Computed values

r2SCAN predicts that MoRuSn4 (P4/nbm) has a volume of 20 Å³/atom.
r2SCAN predicts that BBeFO2 (Pna21) has a net magnetic moment of 0.0 μB/atom.
HSEsol gives LiAlSiS4 (I222) a calculated least direct gap of 4.79 eV and a density of 2.03 g/cm³.
PBE gives MnO2 (manganese dioxide) (Fd-3m) a largest atomic moment of 2.38 μB, a magnetisation of 0.00 T and a lead of parallel spins over the best other order of -28.6 meV per magnetic atom. In the lab, MnO2 (P42/mnm) shows an ordered moment of 2.34 μB (for Mn).